Computed values

When Ni₅Pt₃Ge₃Si₅ [Cm] is calculated with DFT (PBEsol), the V/N is 14 A^3/atom.
When CoMo₇ [Im3̄m] is calculated with hybrid DFT (HSE06), the V/N is 15 A^3/atom.
When GaAl₃P₄S₁₂Se₄ [P1] is calculated with PET-MAD-S 1.6 (machine-learned potential), the V/N is 24 A^3/atom.
Measurements on unstrained SiSe2 (Ibam) find a volume of 28.28 Å³/atom (diffraction). When silicon(IV) selenide [P2₁/c] (ε_[010] = -1%, uniaxial) is calculated with hybrid DFT (HSE06), the V/N is 27 A^3/atom.
When C₆H₅FN₂ [P1̄] is calculated with r²SCAN+D4, the V/N is 10 A^3/atom.
We ran DFT (PBEsol) on MgZnSn2P4O16 [C2/m] (+3% biaxial strain in the (001) plane) and found that its V/N is 12 A^3/atom.
When AgNi₂Mo [P4/mmm] is calculated with DFT (r2SCAN), the V/N is 13 A^3/atom.
We ran DFT (PBEsol) on Nb2CrN3 [I4/mmm] and found that its V/N is 10 A^3/atom.
We ran TM on LaAu2Li2 [I4/mmm] and found that its V/N is 21 A^3/atom.
Measurements on C8H9N3O2S2 (P-1) find a volume of 10.53 Å³/atom (293 K, diffraction). We ran rVV10 on C8H9N3O2S2 [P-1] and found that its V/N is 10 A^3/atom.
We ran rVV10 on GeH3Cl [Cmc21] (-1% biaxial strain in the (001) plane) and found that its V/N is 15 A^3/atom.
We ran HSEsol on InSc₂S [R3̄m] and found that its V/N is 20 A^3/atom.